Calculated properties

Compound & Space group & experiment & Theory & Remark & Result \\
\hline
HfTaGa & Fmmm & - & r2SCAN & - & Hf 5d orbital occupancy per atom 3.1; normalized first moment of the occupied Hf 5d projected density of states about E$_{F}$ -1.72 eV; Ta 5d orbital occupancy per atom 3.9; normalized first moment of the occupied Ta 5d projected density of states about E$_{F}$ -1.60 eV; Ga 4s orbital occupancy per atom 1.0; normalized first moment of the occupied Ga 4s projected density of states about E$_{F}$ -7.02 eV \\
CaMg$_{2}$Rh & Cmcm & - & r2SCAN & - & interband ε$_{2}$ at 3 eV 8.0; interband ε$_{2}$ at 5 eV 3.1 \\
La$_{2}$PdO$_{5}$ & I4/m & - & r2SCAN & - & formation energy per atom -2.46 eV/atom \\
MgAl$_{2}$Se$_{2}$S$_{2}$ & R$\bar{3}$m & - & r²SCAN + SOC & - & valence-band spin splitting 0.00 meV; VB spin-splitting coefficient α 0.00 eV Å; CB spin splitting 0.00 meV; spin-splitting strength α in the conduction band 0.00 eV Å \\
Y$_{6}$Mg$_{23}$C & Fm$\bar{3}$m & - & r2SCAN & - & volume per atom 23.8 Å³/atom \\
SrIn$_{2}$Ga & Amm2 & - & r2SCAN & elastically unstable & mass per unit volume 6.03 g/cc \\
TiRh$_{2}$Zn & Fm$\bar{3}$m & - & r2SCAN & - & interband ε$_{2}$ at 0.5 eV 66; interband ε$_{2}$ at 0.75 eV 55; interband ε$_{2}$ at 1 eV 44; interband ε$_{2}$ at 1.25 eV 36; interband ε$_{2}$ at 1.5 eV 30; interband ε$_{2}$ at 2 eV 17 \\
BaLaMnS$_{4}$ & Cmcm & - & r2SCAN & - & Drude plasma frequency 1.53 eV; root mean square (RMS) electron velocity on the Fermi surface 4.21 ×10⁵ m/s; product of resistivity and mean free path 96.1 ×10⁻¹⁶ Ω m²; smallest principal plasma frequency 0.80 eV; maximum Drude plasma frequency 1.80 eV; ρλ product along the best axis 70.5 ×10⁻¹⁶ Ω m² \\
K$_{2}$MnIn$_{2}$O$_{6}$ & C2/m & - & r²SCAN+U & - & mean K Bader volume 18.7 Å³; mean Mn Bader volume 7.0 Å³; mean In Bader volume 12.1 Å³; mean O Bader volume 14.7 Å³ \\
Mn$_{3}$InSb$_{5}$ & P6/mmm & - & r2SCAN & - & DOS at E$_{F}$ with SOC 0.47 per eV per atom \\
RuO2 & C2/m & RuO2 (P42/mnm): density 7 g/cm³, bulk modulus 270 GPa (single crystal, high-pressure single-crystal X-ray diffraction) & r2SCAN & - & modulus of elasticity in shear 66.7 GPa; E 178 GPa; negative ratio of transverse to axial strain 0.34; mass per unit volume 6.61 g/cc; bulk modulus 163 GPa; universal anisotropic index 2.6 \\
C10H14Cl6N4Sn & P-1 & - & r²SCAN+rVV10 & - & Sn 5s orbital occupancy per atom 1.1; occupied Sn 5s band centre relative to the VBM -8.37 eV; Sn 5p orbital occupancy per atom 1.1; occupied Sn 5p band centre relative to the VBM -3.65 eV; C 2p orbital occupancy per atom 2.8; occupied C 2p band centre relative to the VBM -5.07 eV \\